| Formula | Symmetry | Case | Functional | Remark | Result | lab value |
|---|---|---|---|---|---|---|
| ordered Cd0.5Zn0.5SnAs2 | I-4, No. 82 | at 3 GPa | r2SCAN | - | calculated band-gap energy 0.32 eV | - |
| PtCu3Ag2 | P-3m1, No. 164 | - | HSE06 | - | calculated band-gap energy 0.00 eV | - |
| ZrS2 | P63mc | -4.5% biaxial strain in the (0001) plane | HSE06+D3 | - | strain along the (0001) plane normal 1.885 % | - |
| wurtzite ZnSe | P63mc | at 2 GPa | LDA | - | volume per atom 21.0 A^3/atom | ZnSe (P63mc) at ambient pressure: volume 22.39 Å³/atom (diffraction) |
| La2NiPtZn | Cm, No. 8 | - | HSEsol | - | volume per atom 21.1 A^3/atom | - |
| WRu3 | Pmmn, No. 59 | - | PBEsol | - | B0 340 GPa | - |
| magnesium indium selenide | I-42m, No. 121 | - | r2SCAN | without LO-TO splitting | highest optical phonon frequency at Γ 282 cm⁻¹ | - |
| LuAlO3 | P21/m | - | r2SCAN | without LO-TO splitting | highest optical phonon frequency at Γ 802 cm⁻¹ | - |